DFT results

Formula	Space group	experiment	Theory	Remark	Result
orthorhombic USn₂Se₄	Pbam	-	hybrid DFT (HSE06)	-	calculated smallest direct band-gap energy Eg,dir 1.57 eV
triclinic TlCuCoCl₆	P1	-	hybrid DFT (HSE06)	-	calculated smallest direct band-gap energy Eg,dir 1.32 eV; calculated band gap including spin-orbit coupling 1.28 eV
Li2MnF5	C2/c	-	hybrid DFT (HSE06)	-	calculated smallest direct band-gap energy Eg,dir 4.23 eV
orthorhombic SrGdCuTe₂S	Cmcm	-	r²SCAN+rVV10	-	calculated smallest direct band-gap energy Eg,dir 1.22 eV; calculated band gap including spin-orbit coupling 0.59 eV
tetragonal Ga₂SbP	P4̄m2	-	hybrid DFT (HSE06)	-	calculated smallest direct band-gap energy Eg,dir 0.86 eV; calculated band gap including spin-orbit coupling 0.68 eV; calculated smallest same-k valence-to-conduction gap with SOC 0.68 eV
Gd4VO4Se4	C2/m	-	hybrid DFT (HSE06)	-	calculated smallest direct band-gap energy Eg,dir 1.88 eV
trigonal Pb₃Ga₃SbSi₂O₁₄	P321	-	hybrid DFT (HSE06)	-	calculated smallest direct band-gap energy Eg,dir 4.47 eV; calculated band gap including spin-orbit coupling 3.93 eV; calculated smallest same-k valence-to-conduction gap with SOC 4.19 eV
monoclinic Ba₂LaPaAs₄	P2/m	-	r²SCAN+rVV10	-	calculated smallest direct band-gap energy Eg,dir 0.48 eV; calculated band gap including spin-orbit coupling 0.31 eV
monoclinic LiFeSi₂O₆	C2/c	-	hybrid DFT (HSE06)	-	calculated smallest direct band-gap energy Eg,dir 4.05 eV
C12H12N2O3S	P-1	-	hybrid DFT (HSE06)	-	calculated smallest direct band-gap energy Eg,dir 2.46 eV; calculated band gap including spin-orbit coupling 2.45 eV
cubic Fr₂LiEuBr₆	Fm3̄m	-	hybrid DFT (HSE06)	-	calculated smallest direct band-gap energy Eg,dir 1.43 eV
triclinic US₄I	P1̄	-	hybrid DFT (HSE06)	-	calculated smallest direct band-gap energy Eg,dir 0.16 eV
monoclinic SrAs₂P	C2/m	-	hybrid DFT (HSE06)	-	calculated smallest direct band-gap energy Eg,dir 0.13 eV; calculated band gap including spin-orbit coupling 0.13 eV; calculated smallest same-k valence-to-conduction gap with SOC 0.13 eV
rhombohedral Na₃Cu₃As₂	R3̄m	-	hybrid DFT (HSE06)	-	calculated smallest direct band-gap energy Eg,dir 1.21 eV; calculated band gap including spin-orbit coupling 0.88 eV
PaHSeI	R3m	-	hybrid DFT (HSE06)	-	calculated smallest direct band-gap energy Eg,dir 2.26 eV
Rb2B2S7	C2/c	-	hybrid DFT (HSE06)	-	calculated smallest direct band-gap energy Eg,dir 3.90 eV; calculated band gap including spin-orbit coupling 3.82 eV
orthorhombic FrTiVF₆	Imma	-	hybrid DFT (HSE06)	-	calculated smallest direct band-gap energy Eg,dir 1.76 eV; calculated band gap including spin-orbit coupling 1.70 eV
monoclinic IrSiSe	P2₁/c	-	hybrid DFT (HSE06)	-	calculated smallest direct band-gap energy Eg,dir 1.75 eV; calculated band gap including spin-orbit coupling 1.59 eV; calculated smallest same-k valence-to-conduction gap with SOC 1.73 eV
NaAg2F3	Pmmn	-	DFT (r2SCAN)	-	calculated smallest direct band-gap energy Eg,dir 1.19 eV
orthorhombic Cs₂NpTe₃	Cmcm	-	hybrid DFT (HSE06)	-	calculated smallest direct band-gap energy Eg,dir 0.51 eV
monoclinic NdTm₃S₆	P2₁/m	-	hybrid DFT (HSE06)	4f levels left out	calculated smallest direct band-gap energy Eg,dir 1.79 eV
tetragonal CsLi₂Ca₂Br₇	I4/mmm	-	hybrid DFT (HSE06)	-	calculated smallest direct band-gap energy Eg,dir 5.95 eV; calculated band gap including spin-orbit coupling 5.75 eV
CaNbO2N	Pmc21	CaNbO2N (alloy, Pnma): band gap 2.0 eV	hybrid DFT (HSE06)	-	calculated smallest direct band-gap energy Eg,dir 2.98 eV; calculated band gap including spin-orbit coupling 2.76 eV
orthorhombic Mg(N₃)₂·6H₂O	Fmmm	-	hybrid DFT (HSE06)	-	calculated smallest direct band-gap energy Eg,dir 6.05 eV; calculated band gap including spin-orbit coupling 6.01 eV
triclinic C₁₅H₉Cl₂NO₃	P1̄	-	hybrid DFT (HSE06)	-	calculated smallest direct band-gap energy Eg,dir 2.90 eV; calculated band gap including spin-orbit coupling 2.71 eV
Fe(BF4)F	C2/c	-	hybrid DFT (HSE06)	-	calculated smallest direct band-gap energy Eg,dir 4.72 eV
orthorhombic Pr₂PuN₄	Pbam	-	hybrid DFT (HSE06)	4f levels left out	calculated smallest direct band-gap energy Eg,dir 1.91 eV
triclinic SrCa₇Mn₅Ti₃O₂₂	P1	-	r²SCAN+U	-	calculated smallest direct band-gap energy Eg,dir 0.67 eV
NbRuCuSn	F-43m	-	hybrid DFT (HSE06)	-	calculated smallest direct band-gap energy Eg,dir 1.40 eV; calculated band gap including spin-orbit coupling 0.60 eV; calculated smallest same-k valence-to-conduction gap with SOC 1.40 eV
monoclinic Cs₂Rb₃IrO₆	C2/m	-	hybrid DFT (HSE06)	-	calculated smallest direct band-gap energy Eg,dir 1.03 eV
hexagonal Hf₂N₂S	P6₃/mmc	-	hybrid DFT (HSE06)	-	calculated smallest direct band-gap energy Eg,dir 2.96 eV; calculated band gap including spin-orbit coupling 1.76 eV; calculated smallest same-k valence-to-conduction gap with SOC 2.94 eV
Pu2Cl5	C2/c	-	hybrid DFT (HSE06)	-	calculated smallest direct band-gap energy Eg,dir 0.45 eV